Simulation summary

r2SCAN+U+rVV10 gives NiC₄O₄·6H₂O in P2₁/c a calculated smallest direct band-gap energy E_g,dir of 3.27 eV.
r²SCAN gives TcOF₃ in P2₁2₁2₁ a calculated smallest direct band-gap energy E_g,dir of 0.56 eV.
HSE06 predicts that Ba3NiOs2O9 in P-3m1 has a calculated smallest direct band-gap energy E_g,dir of 2.39 eV.
HSE06 gives RbNbOBr4 in C2 a calculated smallest direct band-gap energy E_g,dir of 2.89 eV, a calculated band-gap energy (incl. SOC) of 2.73 eV and a calculated direct band gap with SOC of 2.75 eV.
HSE06 gives Na2Co(PO4)F in Pbcn a calculated smallest direct band-gap energy E_g,dir of 4.88 eV.
HSE06 gives CeUH2Br4 in P-6m2 a calculated smallest direct band-gap energy E_g,dir of 2.41 eV.
HSE06 predicts that In₂S₃ in Fddd has a calculated smallest direct band-gap energy E_g,dir of 1.94 eV and a calculated band-gap energy (incl. SOC) of 1.85 eV. Experiment gives In2S3 (I41/amd) a band gap of 2.1 eV. Experiment gives In2S3 (β, I41/amd) a smallest direct gap of 2.03 eV (300 K, optical).
HSE06 gives C₉H₁₂N₄O₃ in P-1 a calculated smallest direct band-gap energy E_g,dir of 5.22 eV and a calculated band-gap energy (incl. SOC) of 5.19 eV.
HSE06 gives GdClF₂ in Cmcm a calculated smallest direct band-gap energy E_g,dir of 6.55 eV.
HSE06 predicts that hexagonal NiSe has a calculated smallest direct band-gap energy E_g,dir of 1.77 eV.
r²SCAN predicts that CuTcO₄ in Cmcm has a calculated smallest direct band-gap energy E_g,dir of 0.58 eV.
GW (G₀W₀@r2SCAN) predicts that alpha-LiAlO₂ in R-3m has a calculated smallest direct band-gap energy E_g,dir of 10.21 eV, a Z factor at the valence band edge of 0.82 and a QP renormalization factor Z_CBM of 0.86.
HSE06 gives Rb₃Sc₂TiTe₆ in C2/m a calculated smallest direct band-gap energy E_g,dir of 1.53 eV.
HSE06 predicts that C₁₅H₁₃Cl₃N₃NdO in P-1 (remark: 4f levels left out) has a calculated smallest direct band-gap energy E_g,dir of 3.55 eV.
r2SCAN+rVV10 predicts that LiTlPbCl₆ in P-31c has a calculated smallest direct band-gap energy E_g,dir of 2.25 eV and a calculated band-gap energy (incl. SOC) of 2.13 eV.
HSE06 predicts that C₁₃H₁₁CoNO₆ in P-1 has a calculated smallest direct band-gap energy E_g,dir of 3.58 eV.
r2SCAN+rVV10 predicts that K₃AgSn₃Se₈ in P4/nbm has a calculated smallest direct band-gap energy E_g,dir of 1.49 eV and a calculated band-gap energy (incl. SOC) of 1.40 eV. When K3AgSn3Se8 (P4/nbm) is measured, the band gap is 1.8 eV.
HSE06 predicts that Lu₃AuO₆ in P-1 has a calculated smallest direct band-gap energy E_g,dir of 3.63 eV, a calculated band-gap energy (incl. SOC) of 3.55 eV and a calculated direct band gap with SOC of 3.66 eV.
HSE06 gives ZnSe in R3m a calculated smallest direct band-gap energy E_g,dir of 2.45 eV, a calculated band-gap energy (incl. SOC) of 2.31 eV and a calculated direct band gap with SOC of 2.31 eV. Experimentally, ZnSe (sphalerite, F-43m) has a band gap of 2.58 eV (at Γ). Experimentally, ZnSe (zincblende, F-43m) has a band gap of 2.82 eV (0 K).
r²SCAN predicts that CuTiF6 in P-1 has a calculated smallest direct band-gap energy E_g,dir of 1.15 eV.
HSE06 predicts that MgZnSnF₆ in P312 has a calculated smallest direct band-gap energy E_g,dir of 5.27 eV, a calculated band-gap energy (incl. SOC) of 4.93 eV and a calculated direct band gap with SOC of 5.23 eV.
HSE06 predicts that ilmenite-type MnVO₃ in P-1 has a calculated smallest direct band-gap energy E_g,dir of 2.70 eV.
HSE06 predicts that CaAgAs in P63/mmc has a calculated smallest direct band-gap energy E_g,dir of 0.31 eV, a calculated band-gap energy (incl. SOC) of 0.24 eV and a calculated direct band gap with SOC of 0.24 eV.
r²SCAN gives Mg2InUS6 in R3 a calculated smallest direct band-gap energy E_g,dir of 1.11 eV and a calculated band-gap energy (incl. SOC) of 0.97 eV.
HSE06 predicts that AgBiOSe in P4/nmm has a calculated smallest direct band-gap energy E_g,dir of 1.36 eV, a calculated band-gap energy (incl. SOC) of 0.88 eV and a calculated direct band gap with SOC of 1.00 eV. As measured, it has a band gap of 0.96 eV (powder, optical characterization).
HSE06 predicts that Pr₃OsI₃ in P2₁/m (remark: 4f levels left out) has a calculated smallest direct band-gap energy E_g,dir of 0.45 eV, a calculated band-gap energy (incl. SOC) of 0.40 eV and a calculated direct band gap with SOC of 0.40 eV.
HSE06 predicts that Rb2ThBr2Cl4 in I4/mmm has a calculated smallest direct band-gap energy E_g,dir of 5.77 eV, a calculated band-gap energy (incl. SOC) of 5.60 eV and a calculated direct band gap with SOC of 5.60 eV.
HSE06 gives double perovskite NaLa₂RuO₆ a calculated smallest direct band-gap energy E_g,dir of 2.82 eV.
GW (G₀W₀@r2SCAN) gives K₂ReH₉ in P-62m a calculated smallest direct band-gap energy E_g,dir of 8.04 eV, a Z factor at the valence band edge of 0.80, a QP renormalization factor Z_CBM of 0.84, a calculated band-gap energy (incl. SOC) of 7.81 eV and a calculated direct band gap with SOC of 7.93 eV.
HSE06 gives SmEuCuS₃ in Pnma (remark: 4f levels left out) a calculated smallest direct band-gap energy E_g,dir of 1.38 eV.
HSE06 predicts that Pr(SO₄)(OH) in P2₁/c (remark: 4f levels left out) has a calculated smallest direct band-gap energy E_g,dir of 7.55 eV.
HSE06 gives C₂₈H₁₄Cl₂N₄ in P-1 a calculated smallest direct band-gap energy E_g,dir of 0.38 eV, a calculated band-gap energy (incl. SOC) of 0.38 eV and a calculated direct band gap with SOC of 0.38 eV.